Formula; Space group; System; experiment; Functional; Remark; Result
GeSi3C3Sn; C2, No. 5; +3% biaxial strain in the (001) plane; -; optB88-vdW; -; harmonic average of the effective mass of holes over crystal directions 0.503 m₀
FeHgNaF6; P321, No. 150; -; -; PBE+U; -; largest atomic spin magnetic moment 4.420 μ_B
Hf2PbBaO6; Amm2, No. 38; -; -; DFT (LDA); -; "mass density 9.505 g/cm^3; average nearest-neighbor distance 2.143 Å; lattice constant a 8.206 Å; cell parameter along the b axis 5.798 Å; unit-cell parameter c 5.856 Å; mean distance d_avg of the 12 nearest atoms from the Pb site 2.921 Å"
VFeYO4; P21/m, No. 11; -; -; PBE+U; -; "lattice constant a 6.202 Å; cell parameter along the b axis 3.515 Å; unit-cell parameter c 8.743 Å; ∠(a, c) of the conventional cell 103.9 deg"
Li2Co3TaO8; R-3m; -; -; PW91; doubtful: it includes the strain energy of another functional's geometry; heat of formation -1.76 eV atom⁻¹
Co3Sn2S2; R-3m; no spin; -; WC; -; N(E) within ~0.4 eV of E_F 0.574 states/eV per atom
Mg3Sb2; P-3m1, No. 164; -; -; DFT (LDA); without LO-TO splitting; maximum zone-center phonon frequency (no LO-TO splitting) 250 cm⁻¹
AlIn3As3Sb; R3m, No. 160; -; -; DFT-PBE; doubtful: it includes the strain energy of another functional's geometry; heat of formation -0.20 eV atom⁻¹
InAgAsCl; I212121, No. 24; -2% biaxial strain in the (001) plane; -; DFT-PBE; -; "longest Ag–neighbour distance in the first coordination sphere 2.535 Å; relative change in the (001) interplanar spacing 2.155 %"
Ba3HfTi2O9; Pmm2; -; -; RPBE; doubtful; harmonic average of the effective mass of holes over crystal directions 1.309 m₀
γ-GaSe; R3m, No. 160; -2% biaxial strain in the (0001) plane; -; SevenNet-0+D3(BJ) (machine-learned potential); -; "strain energy 6.225 meV atom⁻¹; direction-averaged in-plane stress σ_ip (positive for tension) -2.079 GPa"
SrBaH4; P4/mmm, No. 123; -; -; TPSS; -; calculated E_g 1.17 eV
cubic HgCsCl3; -; -1.5% uniaxial strain along [110]; -; MACE-MPA-0 (machine-learned potential); -; "strain energy 0.669 meV atom⁻¹; uniaxial normal stress (compression negative) -0.454 GPa"
InTe; P63/mmc, No. 194; +0.75% uniaxial strain along [11-20]; unstrained InTe (Fm-3m): volume = 29.22 Å³/atom (diffraction); r²SCAN+rVV10; -; cell volume per atom 36.1 A^3/atom
Y2CdP2Br2; R3m; -; -; DFT-PBE; doubtful; harmonic average of the effective mass of holes over crystal directions 1.508 m₀
Ti2PbBaO6; Amm2, No. 38; +1.5% biaxial strain in the (001) plane; -; HSE03; -; calculated E_g 3.32 eV
L12 Ru3Nb; -; -; -; DFT-PBEsol; -; lowest optical-branch frequency at the BZ center (negative for an imaginary mode) 143.6 cm⁻¹
HgF2; Fm-3m, No. 225; at 10 GPa; -; GW (G0W0@PBE); -; calculated direct band gap 2.716 eV
Ga5P2As3; R3m, No. 160; -; -; PBE+D3(BJ); -; harmonic average of the effective mass of holes over crystal directions 0.129 m₀
GaCuRe2; P4/mmm, No. 123; on the lattice of Re2AgGa; -; DFT-PBEsol; -; calculated E_g 0.00 eV
CrZrN2; P4/mmm, No. 123; -; -; revTPSS; -; "N(E) within ~0.2 eV of E_F 0.360 states/eV per atom; Fermi velocity averaged over the Fermi surface 5.609 10⁵ m/s; spin polarisation near the Fermi level 27.44 %; largest atomic spin magnetic moment 2.748 μ_B"
Ge3Si5; Cmm2; at 4 GPa; -; DFT-PBE; -; "lattice constant a 7.761 Å; cell parameter along the b axis 7.771 Å; unit-cell parameter c 5.491 Å; mass density 3.594 g/cm^3; average nearest-neighbor distance 2.363 Å; shortest center-to-vertex distance in the Ge coordination polyhedron 2.388 Å"
Zr3Si3N8; R3, No. 146; -; -; DFT-PBE; -; effective mass of electrons 0.97 m₀
Sn2SrBaS6; Imm2, No. 44; -; -; DFT-r2SCAN; -; heat of formation -1.19 eV atom⁻¹